First-principles data

We ran r²SCAN on KAgThS₃ in Cmcm, #63 and found that its atomic volume is 26.4 Å3/atom.
We ran r²SCAN on Re₄AsP₃ in R3, #146 and found that its B0 is 197 GPa.
When Ba₂Mn₂CP₂ in C2/m, #12 is calculated with r²SCAN, the atomic volume is 23.8 Å3/atom.
When Co₂SnSe₃S in Cm, #8 is calculated with r²SCAN, the formation energy per atom is -0.38 eV atom⁻¹.
When Li₃Ba₃Sn₂Bi in P6̄m2, #187 (spin-restricted) is calculated with r²SCAN, the B0 is 27 GPa.
We ran HSE06 on Rb₂MgMnF₆ in Fm3̄m, #225 and found that its calculated Eg is 6.08 eV.
When Na2Pt6Tl5 in P6/mmm is calculated with r²SCAN, the mass per unit volume is 14.19 g/cm3, the energy above the lowest-energy combination of other phases is 37 meV atom⁻¹, the cohesive energy of the solid is 3.81 eV atom⁻¹ and the density of states at the Fermi level is 0.37 per eV per atom.
We ran r2SCAN+D3 on MgSO₄·5H₂O in P1̄, #2 and found that its mass per unit volume is 1.99 g/cm3 and its energy above the lowest-energy combination of other phases is 1 meV atom⁻¹. Experiment gives MgSO4·5H2O (P-1) a density of 1.904 g/cm³ (pentahydrite, X-ray).
When LiGaO2 in Pna21 (temperature: 1600) is calculated with PET-MAD, the mean linear thermal expansion coefficient from 300 to 1600 K by molecular dynamics with a universal interatomic potential is 16.8 ppm/K and the largest minus smallest linear CTE along the crystallographic axes (300 to 1600 K, molecular dynamics with a foundation potential) is 12.3 ppm/K.
When Hf₂TeO₆ in P2₁/c, #14 is calculated with r²SCAN, the mass per unit volume is 8.56 g/cm3, the energy above the lowest-energy combination of other phases is 34 meV atom⁻¹ and the cohesive energy of the solid is 6.43 eV atom⁻¹.
When K₂NaAuTe₂ in Ibam, #72 is calculated with PBE, the formation energy per atom is -0.80 eV atom⁻¹.
When ThMnPdSi₂ in P4₂/mmc, #131 is calculated with r²SCAN, the mass per unit volume is 8.43 g/cm3, the cohesive energy of the solid is 5.32 eV atom⁻¹ and the density of states at the Fermi level is 0.451 per eV per atom.
We ran r2SCAN+U on BaFe₄O₇ in P3̄1c, #163 and found that its largest site-resolved magnetic moment is 3.95 μ_B, its saturation magnetic polarisation Js is 0.00 T and its ferromagnetic stabilization energy relative to the lowest competing magnetic order is -280 meV per magnetic atom.
We ran r2SCAN+rVV10 on Sn2BrF3 in Cmcm and found that its atomic volume is 20.6 Å3/atom.
We ran r2SCAN fit to orders, Monte Carlo on Sr₂GeTcO₆ in P2/c, #13 (transition: Néel) and found that its Néel temperature from energy mapping is 656 K.
We ran r2SCAN+rVV10 on KOsWO6 in Ima2 and found that its magnetic moment per atom is 0.00 μB per atom.
When Au₂TcI₆ in R3̄, #148 is calculated with r2SCAN+rVV10, the calculated minimum vertical gap between the valence and conduction bands is 0.50 eV.
We ran r2SCAN+U on Pb2Fe2O5 in I-4m2 and found that its atomic volume is 16.7 Å3/atom.
We ran r²SCAN on Ti₂Pd₂In in P4/mbm, #127 and found that its shear modulus is 49 GPa and its Young's modulus is 131 GPa.
When Ti₄Fe₂SiP₂ in Amm2, #38 is calculated with PBE, the formation energy per atom is -0.93 eV atom⁻¹.
When Na₂CoO₃ in Cc, #9 is calculated with r²SCAN, the atomic volume is 14.0 Å3/atom.
When EuSe₃ in P4̄2₁m, #113 is calculated with r2SCAN+rVV10, the atomic volume is 24.6 Å3/atom.
We ran r²SCAN on VNi₆Si in P4/mmm, #123 and found that its shear modulus is 112 GPa and its Young's modulus is 290 GPa.
When BaFe₂O₄ in P2₁, #4 is calculated with r2SCAN+U, the largest site-resolved magnetic moment is 3.69 μ_B, the saturation magnetic polarisation Js is 0.00 T and the ferromagnetic stabilization energy relative to the lowest competing magnetic order is -310 meV per magnetic atom. As measured, BaFe2O4 (gamma, stuffed tridymite, orthorhombic Cmc2_1, Cmc21) has an ordered moment of 3.74 μB (for Fe, 300 K, neutron powder diffraction).